Co2NiAl (space group Fm-3m), at 6 GPa / DFT-PBE / calculated bandgap: 0.00 eV
AlPN2, sheet, -0.8% biaxial strain in its plane / DFT-r2SCAN / VBM depth below vacuum: 6.32 eV
ZrMo2SnS8 (space group P2) / GFN1-xTB (tight binding) (remark: doubtful: it relaxed to a cell whose proportions differ from the given one's by over 8%) / density of states N(E) averaged over approximately EF ± 0.4 eV: 0.567 states/eV per atom
ordered Ti0.5Zr0.5O2 (space group Cmmm) / DFT-r2SCAN (remark: doubtful: it includes the strain energy of another functional's geometry) / formation energy per atom: -3.51 eV/atom [lab value: ZrTiO4 (alloy, Pbcn): formation enthalpy = -2024 kJ/mol (298 K, oxide-melt solution calorimetry)]
Hg4SSe2Te (space group P3m1) / PET-OMAD-S (machine-learned potential) / single-crystal elastic constant C44: 11.20 GPa / Poisson's ratio (Hill): 0.376 / longitudinal sound speed in the polycrystalline material: 2.866 km s⁻¹ / speed of sound (shear waves, polycrystal): 1.279 km s⁻¹ / θD from elastic constants: 139.3 K
Na2TaNbO6 (space group R3) / DFT-PBE / cell parameter a: 5.376 Å / cell length c: 15.88 Å / volumetric mass density: 5.212 g/cm3 / mean distance to the closest neighbouring atom: 2.006 Å / minimum first-shell distance around Nb: 1.910 Å / d_max from Nb to its first coordination shell: 2.130 Å
ordered W0.25Mo0.75Te2 (space group Pm), biaxially strained by +3% in the (001) plane / DFT-r2SCAN / density of states N(E) averaged over approximately EF ± 0.4 eV: 0.340 states/eV per atom
GaB5N4P2 (space group Amm2), at 4.5 GPa / HSE06@PBE / calculated bandgap: 1.13 eV
CsCl-type CaTl / DFT-PBEsol / formation energy per atom: -0.52 eV/atom [lab value: formation enthalpy = -39 kcal/mol (CsCl type, 298 K)]
wurtzite ZnS (space group P63mc) / PET-OMAD-S (machine-learned potential) / single-crystal elastic constant C44: 29.40 GPa [lab value: C44 = 28.6 GPa]
ordered NiGe0.25Si0.75 (space group Amm2), biaxially strained by +1.5% in the (001) plane / MACE-MPA-0 (machine-learned potential) / atomic volume: 12.2 A^3/atom
LaZn2 (space group Imma) / DFT-PBEsol / formation energy per atom: -0.35 eV/atom [lab value: formation enthalpy = -101 kJ/mol (give or take 0.061, at 298 K, by solution calorimetry in tin)]
Ru2AsS (space group Pmm2), at 10 GPa / DFT-PBEsol / calculated bandgap: 0.00 eV
Mg2SnGeO6 (space group R3) / MACE-MPA-0 (machine-learned potential) / single-crystal elastic constant C44: 97.08 GPa / Poisson's ratio (Hill): 0.265 / longitudinal sound speed in the polycrystalline material: 7.615 km s⁻¹ / speed of sound (shear waves, polycrystal): 4.305 km s⁻¹ / θD from elastic constants: 647.1 K
BaMg14Ga (space group Amm2) / vdW-DF / density of states N(E) averaged over approximately EF ± 0.4 eV: 0.460 states/eV per atom
InGa2Al2P5 (space group R3m), biaxially strained by -3% in the (11-20) plane / DFT-PBEsol / cell parameter a: 3.847 Å / cell length c: 46.64 Å / volumetric mass density: 3.764 g/cm3 / mean distance to the closest neighbouring atom: 2.332 Å / minimum first-shell distance around P: 2.308 Å / d_max from P to its first coordination shell: 2.486 Å
MnCoSb6 (space group C2/m) / DFT-PBEsol / net magnetic moment μ: 0.25 μB per atom
Lu2SbBi (space group R-3m) / DFT-PBE / density of states N(E) averaged over approximately EF ± 0.2 eV: 0.153 states/eV per atom / mean Fermi speed: 7.730 10⁵ m/s
O3-NaCoO2 (space group R-3m) / PET-OMAD-S+D3(BJ) (machine-learned potential) / atomic volume: 9.1 A^3/atom
AlNbO4 (space group Pbcn), biaxially strained by +2.4% in the (001) plane / DFT-PBEsol / lowest ω_opt(Γ) (< 0 if imaginary): 88.30 cm^-1 / ⟨ε∞⟩: 5.546 / n∞ (orientational average): 2.355
SrPbZrRuO6 (space group I-4) / DFT-PBEsol / formation energy per atom: -2.25 eV/atom
PbBeS2 (space group P3m1) / rev-vdW-DF2 / formation energy per atom: -0.66 eV/atom
ZnHgSeTe (space group Pmm2), biaxially strained by -1% in the (100) plane / Stillinger-Weber (force field) / lowest ω_opt(Γ) (< 0 if imaginary): 78.82 cm^-1
VCl2 (space group C2/m) / DFT-r2SCAN / net magnetic moment μ: 0.00 μB per atom
ilmenite CoMnO3, biaxially strained by +1.6% in the (0001) plane / LDA (VWN) (remark: not the ground state) / density of states N(E) averaged over approximately EF ± 0.2 eV: 1.061 states/eV per atom / spin polarization ratio near the Fermi energy: -41.19 % / largest on-site spin moment: 2.506 Bohr magnetons
AgPdCuBi (space group P3m1) / DFT-PBEsol / density of states N(E) averaged over approximately EF ± 0.2 eV: 0.374 states/eV per atom / mean Fermi speed: 7.561 10⁵ m/s
EuSrO2 (space group P2/m), ε_[001] = +3.6%, uniaxial / DFT-r2SCAN / density of states N(E) averaged over approximately EF ± 0.4 eV: 0.425 states/eV per atom / spin polarization ratio near the Fermi energy: 81.37 % / largest on-site spin moment: 6.673 Bohr magnetons / total energy per atom referenced to zero strain: 9.579 meV/atom / uniaxial stress (tension positive): 5.275 GPa
H2SeO3 (space group P1) / r2SCAN+D3(BJ) / atomic volume: 10.6 A^3/atom
ordered Ga0.25Al0.75N (space group Pm), (010) in-plane biaxial strain of +2%, no out-of-plane cell relaxation / DFT-PBEsol / mh* (harmonic average over directions): 0.668 mₑ / total energy per atom referenced to zero strain: 12.16 meV/atom / average in-plane stress (tensile positive): 8.780 GPa
WTeMo2O12 (space group I4mm), biaxially strained by +3% in the (001) plane / DFT-PBE / out-of-plane strain normal to (001): -0.670 %
Ca3PCl3 (space group Pm-3m), on the lattice of Ca3AsCl3 / DFT-r2SCAN / electron band mass: 0.48 mₑ
Y2OSe2 (space group Pnma) / revPBE / electron band mass: 0.43 mₑ